First-principles data

r2SCAN meta-GGA run on Ti3V2C5, (010) film, about 8 Å thick, with Cr for the outermost Ti (remark: doubtful) finished: largest atomic spin magnetic moment = 1.571 μB
HISS run on ZrTi2CrN4 in #160, (11-20) face, 7.6 Å thin film (remark: doubtful: the result may have an error that comes from the set-up or the analysis) finished: largest atomic spin magnetic moment = 2.802 μB
HSE06 hybrid DFT run on TaFeSr2O6 in #14 (remark: not the ground state) finished: largest atomic spin magnetic moment = 4.199 μB
AM05 run on NaBe4As3 in P4/mmm, neutral H interstitial, 64-atom cell (remark: doubtful: differences from other cells or methods may come from unequal k-meshes, smearings or other settings) finished: largest atomic spin magnetic moment = 0.213 μB
vdW-DF2 run on NiCl2 in P63mc finished: largest atomic spin magnetic moment = 1.448 μB; vs measured: NiCl2 (R-3m): ordered moment = 2.11 μB (for Ni)
r2SCAN+D4 run on beta-gallium nitride, Cl_{N}, 1-in-16 replacement finished: largest atomic spin magnetic moment = 0.000 μB
TM run on MnCrSb2O8 in #65 (remark: not the ground state) finished: largest atomic spin magnetic moment = 3.613 μB
DFT (PBEsol) run on Ti3FeMnO8 in #8 (remark: not the ground state) finished: largest atomic spin magnetic moment = 3.926 μB
r2SCAN meta-GGA run on cotunnite-type manganese(II) fluoride in #62, (001) face, 6.9 Å thin film (remark: not the ground state) finished: largest atomic spin magnetic moment = 4.411 μB
r2SCAN+D3(BJ)-ATM run on RuZr2Sr3O9 in #123 (remark: doubtful) finished: largest atomic spin magnetic moment = 1.267 μB
DD-r2SCANH run on ordered RbCl0.75Br0.25 in #139, Te_{Cl} (site 1 of 2), 1-in-15 replacement (remark: doubtful: differences from other cells or methods may come from unequal k-meshes, smearings or other settings) finished: largest atomic spin magnetic moment = 0.588 μB
DFT (PBEsol) run on Al4Co2Ru3Ta in #38 (remark: doubtful) finished: largest atomic spin magnetic moment = 0.131 μB
DFT (PBEsol) run on Ga3U in #221, Cd_{Ga}, 1-in-24 replacement (remark: doubtful: the result may have an error that comes from the set-up or the analysis) finished: largest atomic spin magnetic moment = 1.926 μB
DFT (PBEsol) run on TiYSi2O7 in #5 finished: largest atomic spin magnetic moment = 0.731 μB
EV93 run on Gd2O2Te in I4/mmm, (101) surface, 11.2 Å film finished: largest atomic spin magnetic moment = 6.751 μB
r2SCAN+D3(BJ)-ATM run on RhSc4Mg3 in #123, (110) face, 6.9 Å thin film (remark: doubtful) finished: largest atomic spin magnetic moment = 0.293 μB
PBEsol+SOC run on Ba2PoMnO6 in Fm-3m (remark: not the ground state) finished: largest atomic spin magnetic moment = 2.760 μB, maximum on-site orbital magnetic moment (absolute value) = 0.032 μB
HSE06 hybrid DFT run on ZnGdPO in #166, (11-20) face, 5.8 Å thin film finished: largest atomic spin magnetic moment = 6.853 μB
LDA+U run on ZnMnF4 in #14, (010) face, 7.2 Å thin film (remark: not the ground state) finished: largest atomic spin magnetic moment = 4.562 μB
PBEsol+SOC run on W2AgErO8 in #12 (remark: doubtful) finished: largest atomic spin magnetic moment = 2.738 μB, maximum on-site orbital magnetic moment (absolute value) = 3.213 μB
HSE06 hybrid DFT run on CrMgO3 in #148, (10-11) face, 8.2 Å thin film finished: largest atomic spin magnetic moment = 2.458 μB
HSE12 run on LiDySe2 in R-3m finished: largest atomic spin magnetic moment = 4.899 μB
DFT (PBEsol) run on MoKPO5Cl in #129, (100) face, 12.9 Å thin film finished: largest atomic spin magnetic moment = 0.469 μB
HSE06 hybrid DFT run on MgCr5Se8 in I-4m2 finished: largest atomic spin magnetic moment = 3.589 μB